Crystal	Symmetry	System	Theory	Remark	Computed E$_{gap}$ [eV]	measured
Co$_{3}$PtNi$_{2}$ intermetallic	P3m1	(11$\bar{2}$0) slab, 6.4 Å film	r²SCAN	-	0.0	-
La$_{5}$FeAg$_{2}$ intermetallic	-	film with its surfaces parallel to the (010) planes, about 12 Å thick (on the ordered crystal's own axes), with Y for the outermost La	HSE	-	0.0	-
Cd4TeS2Se	Cm	-	r2SCANh	-	1.4	-
scandium niobate	C2/c	(010) slab, 15.7 Å film	WC	doubtful: the cells may differ in a second way, such as a distortion that only some of them made, so their differences needn't come from the stated change	3.4	bulk ScNbO4 (monoclinic wolframite-type, P2/c): band gap 4.8 eV (powder, UV-vis diffuse reflectance)
SrIn$_{2}$Bi intermetallic	Pmmn	-	HSE	-	0.0	-
RuCo$_{2}$PtAl$_{4}$ intermetallic	R$\bar{3}$m	(11$\bar{2}$0) slab, 6.2 Å film	HSE	-	0.0	-
CaBi2O6	P-31m	-	evGW0@r2SCAN	-	3.1	-
Sc$_{3}$GaO (scandium gallium oxide)	Cmcm	(110) slab, 12.7 Å film	HISS	-	0.0	-
IrRhGe$_{4}$ (iridium rhodium germanide)	I4$_{1}$/amd	(010) slab, 8.3 Å film	HSE	-	0.0	-
B2 VRu	-	-	HSE	-	0.0	band gap 0 eV (CsCl type, a metal, no gap)
RbSnCl2I	P21/m	(110) surface, 9.2 Å film	r²SCAN	-	3.6	-
strontium selenite	P2$_{1}$/m	(001) slab, 6.2 Å film	HSE	-	5.6	-
InAlAsSb	R3m	(11$\bar{2}$0) slab, 10.8 Å film	MVS	-	1.2	-
Ti2Al5	C2/m	-	HSE	-	0.0	-
Zr$_{3}$PdAu$_{2}$Zn$_{3}$ intermetallic	P$\bar{6}$2m	(10$\bar{1}$0) slab, 19.3 Å film	HSE	-	0.0	-
ordered Hf$_{0.75}$Zr$_{0.25}$Fe	P4/mmm	(110) slab, 4.4 Å film	HSE	-	0.0	-
In$_{8}$Se (indium selenide)	-	film with its surfaces parallel to the (100) planes, about 11 Å thick, with Ga for the outermost In	HISS	-	0.0	-
MoSi2-type Au$_{2}$Al	-	-	WC	-	0.0	Au2Al (phase not stated): band gap 0 eV (metallic, no gap)
AlInGa₄SeS₅	Cm	-	HSE06+D3	-	2.4	-
SrPd$_{2}$InSn intermetallic	P4/nmm	(100) slab, 9.3 Å film	GGA-PBEsol	-	0.0	-
Pd$_{8}$GaTe$_{2}$ (palladium gallium telluride)	P$\bar{1}$	(001) slab, 12.7 Å film	HSE	-	0.0	-
Zr2GaC	R3m	(11-20) surface, 4.9 Å film	GGA-PBEsol	-	0.0	-
Pd8AgZn2	-	(010) film, about 10 Å thick (on the ordered crystal's own axes), with Au for the outermost Pd	HSE	-	0.0	-
AuCu2	I4/mmm	(110) surface, 8.6 Å film	r²SCAN	-	0.0	-
LiBaP (lithium barium phosphide)	P$\bar{6}$m2	(11$\bar{2}$0) slab, 17.5 Å film	LAK	-	0.9	-
Ca$_{2}$AlGaO$_{5}$ (calcium aluminum gallium oxide)	P1	-	N12-SX	-	5.0	-
Sr$_{2}$AgGa intermetallic	Amm2	-	HSE	-	0.0	-
Mg$_{5}$In intermetallic	R32	(10$\bar{1}$0) slab, 4.7 Å film	r²SCAN	-	0.0	-
Tl$_{3}$AgH$_{4}$ (thallium silver hydride)	Imm2	-	HSE	-	0.6	-
Sr4PbSe5	I4/m	(100) surface, 14.7 Å film	HISS+SOC	-	2.1	-
Ir$_{3}$Zn$_{7}$ intermetallic	C2/m	(100) slab, 13.3 Å film	HSE	-	0.0	-
Mg$_{5}$MnPt$_{6}$ intermetallic	Immm	-	HSE	-	0.0	-